Calculated properties

compound & symmetry & case & measured & theory & remark & result \\
\hline
LaSnSbS6 & No. 149 & - & - & GGA-PBEsol & - & volume 24.9 Å3/atom \\
BaSrPCl & No. 160 & - & - & PET-MAD-S 1.6 (machine-learned potential) & - & lowest ω_opt(Γ) (< 0 if imaginary) 84.81 1/cm; lattice thermal conductivity (κ_xx + κ_yy + κ_zz)/3 at 300 K 1.736 W/(m·K); phonon thermal conductivity κ_ph in the plane normal to c at 300 K 2.146 W/(m·K); c-axis lattice thermal conductivity at 300 K 0.918 W/(m·K); mean phonon thermal conductivity κ_ph at 300 K, excluding phonon-isotope scattering 1.745 W/(m·K) \\
Cu5Sn & No. 155 & constrained to the Cu5Ge lattice & - & GGA-PBEsol & - & c-axis resistivity scaling figure of merit (ρ_0λ) 11.17 10⁻¹⁶ Ω m² \\
BaGa2S2Se2 & No. 66 & - & - & r²SCAN & - & lowest ω_opt(Γ) (< 0 if imaginary) 36.91 1/cm; lattice thermal conductivity (κ_xx + κ_yy + κ_zz)/3 at 300 K 2.731 W/(m·K); mean phonon thermal conductivity κ_ph at 300 K, excluding phonon-isotope scattering 2.775 W/(m·K) \\
RaAu2Cl6 & No. 71 & - & - & r²SCAN & - & ΔH_f -1.20 eV/atom \\
RbNiAsF6 & No. 143 & - & - & HSE06 & - & lowest ω_opt(Γ) (< 0 if imaginary) 59.25 1/cm \\
YScW10 & C2/m & - & - & GGA-PBEsol & - & volume 16.5 Å3/atom \\
MgPt2Al & P4/mmm & - & - & LAK & doubtful & average Fermi velocity 10.44 10⁵ m/s \\
YAuNi & No. 74 & constrained to the YPtNi lattice & - & HSE06 & - & calculated bandgap energy 0.00 eV \\
CoNi2Ga3 & No. 123 & - & - & r²SCAN & - & volume 11.8 Å3/atom \\
V3Mn & No. 65 & - & - & r2SCAN+rVV10 & - & volume 12.3 Å3/atom \\
GeS2 & No. 58 & - & GeS2 (I-42d): volume = 22.88 Å³/atom (diffraction) & r²SCAN & - & volume 22.2 Å3/atom \\
HfZr2S5Se & No. 156 & - & - & HISS & - & calculated bandgap energy 1.55 eV \\
TiPtHg & No. 129 & [100], [001] shear strain component = +2.4% & - & GGA-PBEsol & - & lowest ω_opt(Γ) (< 0 if imaginary) 47.64 1/cm \\
NiO2F2 & No. 2 & constrained to the PdO2F2 lattice & - & DD-r2SCANH & - & calculated E_g^dir 2.324 eV; largest single-site spin moment (m_max) 1.588 μB \\
CdPtH6 & No. 148 & - & - & mBEEF & - & average electron effective mass 0.30 mₑ \\